First-principles data

Q: What does PBEsol give for cesium lanthanum silicide (CsLaSi4) (Pmmm)?
A: The N(E) within ~0.2 eV of E_F is 0.315 states/eV per atom.

Task: estimate the PBE result for zirconium niobium carbide (Zr2NbC3) (Immm).
Answer: computed VBM–CBM gap 0.00 eV

Task: estimate the PET-MAD-S 1.6 (machine-learned potential) result for La2ZnP2Te (P-6m2) (+1.5% biaxial strain in the (0001) plane).
Answer: cell volume per atom 34.4 Å3/atom

Q: What does PBE+D3(BJ) give for β-Si3N4 (P63/m) (+0.75% biaxial strain in the (11-20) plane)?
A: The hole effective mass m_h* harmonically averaged over directions is 0.987 mₑ, the strain energy is 1.677 meV atom⁻¹ and the average in-plane stress (tensile positive) is 3.352 GPa.

Task: estimate the PBEsol result for the V-W compound V3W (Fm-3m).
Answer: cell volume per atom 13.6 Å3/atom

Task: estimate the PET-OMat-S (machine-learned potential) result for AlTlPAs (R3m).
Answer: cell volume per atom 25.8 Å3/atom

Q: What does PBEsol give for YIn2BN4 (I4/mmm)?
A: The effective mass of electrons is 0.10 mₑ.

Task: estimate the WC result for the Pd-Fe compound Pd3Fe (C2/m) (on the lattice of Ni3Fe).
Answer: net magnetization 0.80 μ_B/atom
As measured, unstrained Pd3Fe (Cu3Au type, Pm-3m) has a saturation moment per atom of 1.1 μB (atomically ordered, low temperature).

Q: What does r²SCAN give for the W-Mo-Al compound WMo2Al (Ama2) (-2.4% uniaxial strain along [001])?
A: The N(E) within ~0.2 eV of E_F is 0.422 states/eV per atom, the strain energy is 9.177 meV atom⁻¹ and the σ (uniaxial, tension positive) is -8.114 GPa.

Q: What does PBE+U give for V3C2F (P-4m2) (+2.4% biaxial strain in the (001) plane)?
A: The N(E) within ~0.2 eV of E_F is 0.286 states/eV per atom, the spin polarisation near the Fermi level is 89.08 % and the maximum atom-resolved spin moment is 1.962 μ_B.

Task: estimate the PET-OMat-S (machine-learned potential) result for HfNbAl3C4 (P-6m2).
Answer: lowest zone-center optical phonon frequency (negative if imaginary) 56.67 1/cm

Q: What does GFN1-xTB (tight binding) give for ordered Si0.5Sn0.5 (Pmma) (-3% uniaxial strain along [010], other dimensions held) (remark: without LO-TO splitting)?
A: The highest optical phonon frequency at Γ is 484 1/cm.

Q: What does SevenNet-0 (machine-learned potential) give for HgCdSeTe (P3m1) (remark: without LO-TO splitting)?
A: The highest optical phonon frequency at Γ is 155 1/cm.

Q: What does PBE give for Ga2AlSb3 (P3m1) (remark: doubtful: the gap is so narrow that the bands may be crossed or inverted)?
A: The computed VBM–CBM gap is 0.06 eV.

Task: estimate the PBE result for Cu2O (Pn-3m) (-1.5% uniaxial strain along [001]).
Answer: strain energy 0.300 meV atom⁻¹ and σ (uniaxial, tension positive) -0.350 GPa

Q: What does r²SCAN give for barium nitride (Ba2N) (R-3m)?
A: The computed VBM–CBM gap is 0.00 eV.
In experiments on Ba2N (R-3m), the band gap is 0 eV (metallic, no gap).

Q: What does PBEsol give for Pt4GeSi3 (Pm) (+2% uniaxial strain along [100])?
A: The cell volume per atom is 15.3 Å3/atom.

Q: What does PBE+D3(BJ) give for BiSbSe2Te (R3m) (-1% uniaxial strain along [1-100])?
A: The cell volume per atom is 28.7 Å3/atom.

Q: What does PBEsol give for the Cr-Fe compound CrFe2 (Fmmm)?
A: The net magnetization is 0.00 μ_B/atom.

Q: What does r2SCAN+rVV10 give for GaInSSe (R3m) (-3% uniaxial strain along [11-20])?
A: The effective mass of electrons is 0.16 mₑ.

Task: estimate the WC result for yttrium iron carbide (Y2Fe17C3) (R-3m).
Answer: computed VBM–CBM gap 0.00 eV

Task: estimate the PBEsol result for beta-Ge3N4 (P63/m).
Answer: cell volume per atom 12.4 Å3/atom

Q: What does PBEsol give for Ge2SSe3 (C2) (+2% biaxial strain in the (100) plane, other dimensions held)?
A: The computed lowest direct bandgap is 1.857 eV.

Task: estimate the MACE-MPA-0 (machine-learned potential) result for TlBiTeSe (C2/m) (remark: without LO-TO splitting).
Answer: highest optical phonon frequency at Γ 137 1/cm

Task: estimate the PBEsol result for paraelectric LiNbO3 (R-3c) (at 4.5 GPa).
Answer: cell volume per atom 10.3 Å3/atom
Measurements on LiNbO3 (R-3c) at ambient pressure find a volume of 10.29 Å³/atom (diffraction).

Task: estimate the PBE result for scandium zinc indium carbide (ScZnInC2) (P-4m2).
Answer: cell volume per atom 15.6 Å3/atom

Task: estimate the PBEsol result for the Co-Cu-Al compound CoCu2Al2 (R3m) (+2% biaxial strain in the (0001) plane).
Answer: N(E) within ~0.2 eV of E_F 0.712 states/eV per atom, spin polarisation near the Fermi level -37.77 % and maximum atom-resolved spin moment 1.166 μ_B

Q: What does PBE give for Mn2AsCl (P4mm) (+2.4% biaxial strain in the (001) plane)?
A: The maximum atom-resolved spin moment is 4.161 μ_B.

Q: What does PBEsol give for gold gallium selenide (AuGaSe2) (P3m1)?
A: The cell volume per atom is 25.1 Å3/atom.

Q: What does LDA give for magnesium tin oxide (MgSnO3) (R32) (-2.4% uniaxial strain along [11-20])?
A: The cell volume per atom is 10.9 Å3/atom.

Q: What does r²SCAN give for Nb2TaCN2 (Imm2) (-3% biaxial strain in the (001) plane)?
A: The longest center-to-vertex distance in the C coordination polyhedron is 2.130 Å and the strain perpendicular to the (001) plane is 2.826 %.

Q: What does LAK give for CsBaBr3 (Pnma) (on the lattice of CsPbBr3)?
A: The effective mass of electrons is 0.79 mₑ.